Calculated properties

| Formula | Space group | Case | measured | Theory | Remark | Result |
|---|---|---|---|---|---|---|
| GaSb-I | - | neutral V_Sb, 32-atom cell, Ga-rich | - | DFT-PBE | doubtful | defect formation energy 2.54 eV |
| tetragonal SiS2 (110) surface | I-42d | 17.1 Å film | - | SevenNet-0 (machine-learned potential) | - | surface formation energy 0.52 J m⁻² |
| lithium gold phosphide Li2AuP | P6_3/mmc | (0001) slab, 11.7 Å film | - | DFT-PBEsol | doubtful: it includes the strain energy of another functional's geometry | surface formation energy 0.45 J m⁻² |
| beta-CdH2O2 | - | - | CdH2O2 (P-3m1): band gap 4.45 eV (nanostructure, 40 nm, optical absorption) | HSE06@PBE | - | theoretical bandgap 3.30 eV |